First-principles data

Hg4Zn3Se2Te5 (R3m) (+0.8% biaxial strain in the (11-20) plane) was studied in PBEsol, where its atomic volume equals 30.2 Å³ per atom. In experiments on SrO2 (I4/mmm), the volume is 13.76 Å³/atom (diffraction). strontium peroxide (SrO2) (C2/c) was studied in PET-OMat-S (machine-learned potential), where its atomic volume equals 15.6 Å³ per atom. Within LDA, magnesium silicon arsenide (MgSiAs2) (Pna21) is found to have an atomic volume of 23.0 Å³ per atom. Within r2SCAN, SnSSe (I212121) is found to have an atomic volume of 30.7 Å³ per atom.